Computed values

| crystal | space group | functional | V/N [Å3/atom] | measured |
|---|---|---|---|---|
| Sn2SiGeO8 | Pm | DFT (PBE) | 10.7 | - |
| In2GaAlP3Sb | Pmm2 | PET-OMat-S (machine-learned potential) | 25.6 | - |
| AlIn2Ga3As6 | Cm | DFT (PBEsol) | 24.4 | - |
| Ga4InAs5 | I-4 | DFT (PBEsol) | 23.9 | - |
| Mg2Ag | I4/mmm | DFT (PBEsol) | 19.1 | - |
| rhombohedral Sb₂Se₃ | - | PET-MAD-S 1.6+D3(BJ) (machine-learned potential) | 27.1 | Sb2Se3 (Pnma): volume 26.92 Å³/atom (diffraction) |
| LaAlFe₂O₆ | R32, #155 | DFT (PBEsol) | 10.4 | - |
| bulk Janus 3R-MoSSe | - | MACE-MPA-0+D3(BJ) (machine-learned potential) | 18.6 | - |
| Ga3AlSb4 | Cm | MACE-MPA-0 (machine-learned potential) | 29.8 | - |
| SiC3 | P-4m2 | DFT (PBEsol) | 7.9 | - |
| Ga₄PAs₂Sb | Cm, #8 | DFT (PBE) | 24.5 | - |
| TiGeO₄ | I4₁md, #109 | MACE-MPA-0 (machine-learned potential) | 10.2 | - |
| ScAlPAs | Pmn21 | DFT (PBEsol) | 22.2 | - |
| Zr₂CN | P4/mmm, #123 | DFT (PBE) | 12.6 | - |
| Sn3Si2CGe4 | Imm2 | PET-OMat-S (machine-learned potential) | 23.2 | - |
| MoCr₂Si₆ | C222, #21 | DFT (PBE) | 12.5 | - |
| RuO2 | P42/mnm | DFT (PBEsol) | 10.3 | volume 10.46 Å³/atom (diffraction) |
| LaTe₃ | Cmcm, #63 | PBE+D3(BJ) | 31.2 | - |
| BaSi | Cmcm, #63 | DFT (PBEsol) | 30.0 | volume 30.97 Å³/atom (diffraction) |
| H₄MnO₂BrCl | Cm, #8 | DFT (PBE) | 15.2 | - |
| TaAs₂ | C2/m, #12 | DFT (PBEsol) | 17.7 | - |
| RbAsO₃ | Pm3̄m, #221 | DFT (PBEsol) | 11.7 | - |
| SnGeSe2 | P21/m | DFT-LDA | 23.8 | - |
| ordered Ta₀.₅Nb₀.₅P | Imm2, #44 | DFT (PBEsol) | 15.5 | - |